First-principles data

Formula; Symmetry; Case; experiment; Theory; Remark; Result
PdP₂; C2/c; -; -; GGA-PBE; -; atomic volume 17.1 Å³ per atom
CdI2-type MgI₂; -; +2% biaxial strain in the (0001) plane; -; GW (G0W0@PBE); -; calculated Eg^dir 5.156 eV
AlGa₃SbP₃; R3m; -; -; GGA-PBE; -; atomic volume 23.2 Å³ per atom
SnGeSe₂; -; ultrathin sheet, +2.4% biaxial strain in its plane; -; GGA-PBE; doubtful; ionization potential (IP) 5.03 eV
MgS; F-43m; -; "MgS (B1, Fm-3m): refractive index 2.271 (at 589 nm); MgS (rock-salt, Fm-3m): electronic permittivity 5.11"; LDA; -; "relative permittivity εr (electronic contribution, averaged over directions) 4.195; long-wavelength refractive index n∞ averaged over polarisation directions 2.048; birefringence Δn (ne − no) 0.000"
beta-Si₃N₄; P6₃/m; -0.75% biaxial strain in the (10-10) plane; unstrained Si3N4 (c (cubic), Fd-3m): band gap 4.8 eV; GGA-PBEsol; -; calculated Eg^dir 4.481 eV
TiTaNbIr₉; P4mm; -; -; MACE-MPA-0 (machine-learned potential); -; minimum optical phonon frequency ω_min at the Γ point (imaginary modes negative) 81.56 cm⁻¹
FeO; Fm-3m; +2.4% biaxial strain in the (111) plane, other dimensions held; -; GGA-PBEsol; -; "mean nearest-neighbor separation 2.155 angstrom; shortest Fe–neighbor distance in the first coordination shell 2.155 angstrom; longest center-to-vertex distance in the Fe coordination polyhedron 2.155 angstrom"
CoCr₂As₂O₁₀; P2₁/c; -; -; r²SCAN; -; magnetic moment per atom 0.07 Bohr magnetons per atom
BaPbZr2O6; Pmm2; +1.5% biaxial strain in the (010) plane; -; GGA-PBE; -; calculated band-gap energy 3.35 eV
Rh2O3(III)-type In₂O₃; -; -; In2O3 (R-3c): volume 12.61 Å³/atom (diffraction); GGA-PBE; -; atomic volume 13.1 Å³ per atom
Hg5SeTe4; R3m; -; -; Stillinger-Weber (force field); -; "elastic constant C44 13.57 GPa; νH 0.346; longitudinal sound speed in the polycrystalline material 2.807 km/s; S-wave velocity of the polycrystalline material 1.361 km/s; Debye temperature (elastic) 142.7 K"
Co₂PdMn; P2₁/m; -; -; GGA-PBEsol; -; "density of states N(E) averaged over approximately EF ± 0.2 eV 1.416 states/eV per atom; spin polarisation near the Fermi level -15.77 %; largest local spin magnetic moment μ_spin 1.441 Bohr magnetons"
CdSnCuO₃; Pmm2; -; -; GGA-PBEsol; -; density of states N(E) averaged over approximately EF ± 0.4 eV 0.203 states/eV per atom
Zn₃Sb₂O₈; C2/c; -; -; GGA-PBE; -; calculated band-gap energy 1.45 eV
CaSnO₂; P4mm; -; -; rev-vdW-DF2; -; electron band mass 0.39 m0